Computed values

crystal, symmetry, system, expt., theory, remark, top optical phonon [cm⁻¹]
Cs2RbI3, "I4/mmm, tetragonal", uniaxially strained by +3% along [001], -, DFT-PBE, without LO-TO splitting, 63
TiMoS5, "Pmn21, orthorhombic", -, -, PET-MAD-S 1.6 (machine-learned potential), doubtful: it relaxed to a cell whose proportions differ from the given one's by over 8%; without LO-TO splitting, 566
zincblende boron phosphide, -, uniaxially strained by +1.5% along [111], "unstrained BP (zinc blende, F-43m): highest zone-centre phonon 794 cm⁻¹ (300 K, Raman scattering)", PET-OMat-S (machine-learned potential), without LO-TO splitting, 796
ScInO3, "Cm, monoclinic", -, -, MACE-MPA-0 (machine-learned potential), without LO-TO splitting, 627
GaBN2, "R3m, rhombohedral", P = 10 GPa, -, PET-OMat-S (machine-learned potential), without LO-TO splitting, 1088
Al3PAsSb, "Cm, monoclinic", under biaxial strain of +4.5% in the (001) plane, -, DFT-PBEsol, without LO-TO splitting, 384
ordered CdSe0.5Te0.5, "R3m, rhombohedral", under biaxial strain of +2% in the (0001) plane, -, PET-OMAD-S (machine-learned potential), without LO-TO splitting, 171
Cd6SeTe5, "P2/m, monoclinic", -, -, PET-OMAD-S (machine-learned potential), without LO-TO splitting, 141
rock-salt LiBr, Fm-3m, -, "LiBr (Fm-3m): highest zone-centre phonon 170 cm⁻¹ (film, far-infrared transmission)", DFT-PBEsol, without LO-TO splitting, 181
TiNbRu2, "Fm-3m, cubic", -, -, DFT-PBEsol, without LO-TO splitting, 216
niobium carbide, "P-6m2, hexagonal", -, "NbC (Fm-3m): zone-centre TO phonon 17 THz (zone-centre optical mode, TO and LO not distinguished)", optB88-vdW, without LO-TO splitting, 475
YSc2N3, "P-3m1, trigonal", -, -, revPBE, without LO-TO splitting, 596
zincblende beryllium sulfide, "F-43m, cubic", "ε = -3% along [001], all other strain components zero", -, DFT-PBE, without LO-TO splitting, 581
LaIrP, I41md, -, -, DFT-r2SCAN, without LO-TO splitting, 332
RuAl2, I4/mmm, at 4 GPa, -, DFT-PBE, without LO-TO splitting, 448
B2 ZrRu, "Pm-3m, cubic", -, -, SCAN, without LO-TO splitting, 190
CaCu3Os4O12, Im-3, -, -, MACE-MPA-0 (machine-learned potential), without LO-TO splitting, 549
titanium nitride, "P63/mmc, hexagonal", -, -, PET-MAD-S 1.6 (machine-learned potential), without LO-TO splitting, 718
ordered K1.5Li1.5P0.5As0.5, "R3m, rhombohedral", -, -, PET-MAD-S 1.6 (machine-learned potential), without LO-TO splitting, 541
AgMgAuSn, F-43m, -, -, PET-MAD-S 1.6 (machine-learned potential), without LO-TO splitting, 175
ordered Ga0.2Al0.8P0.8As0.2, "R3m, rhombohedral", -, -, DFT-r2SCAN, without LO-TO splitting, 477
ordered AlSe0.75S0.25, "P3m1, trigonal", -, -, PET-OMAD-S+D3(BJ) (machine-learned potential), without LO-TO splitting, 466
TaWAl10, "P312, trigonal", -, -, EAM (force field), without LO-TO splitting, 285
RbO3Cl, "R3m, rhombohedral", uniaxially strained by -0.8% along [1-100], -, DFT-PBE, without LO-TO splitting, 879
hexagonal lanthanum chloride, "P63/m, hexagonal", under biaxial strain of -1.6% in the (0001) plane, unstrained LaCl3 (P63/m): highest zone-centre phonon 217 cm⁻¹ (Raman scattering), DFT-PBEsol, without LO-TO splitting, 257
BaSrTi2O6, Cm, -2% biaxial strain in the (001) plane, -, DFT-PBEsol, without LO-TO splitting, 767
HfNiSi, F-43m, -1.5% biaxial strain in the (001) plane, -, DFT-PBEsol, without LO-TO splitting, 330
Na2MoCl3Br3, "R3m, rhombohedral", -, -, PET-OMat-S (machine-learned potential), without LO-TO splitting, 308
wurtzite gallium phosphide, "P63mc, hexagonal", -, "GaP (zinc blende, F-43m): highest zone-centre phonon 367.3 cm⁻¹ (300 K, Raman scattering)", DFT-PBEsol, without LO-TO splitting, 366
InGaN2, P3m1, +2.4% shear strain between [0001] and [1-100], -, PET-OMat-S+D3(BJ) (machine-learned potential), without LO-TO splitting, 641
germanium monosulfide, -, "isolated sheet, biaxial strain ε∥ = -2%", -, MACE-MPA-0 (machine-learned potential), without LO-TO splitting, 300
Li3Au, Fm-3m, -, -, SCAN, doubtful; without LO-TO splitting, 399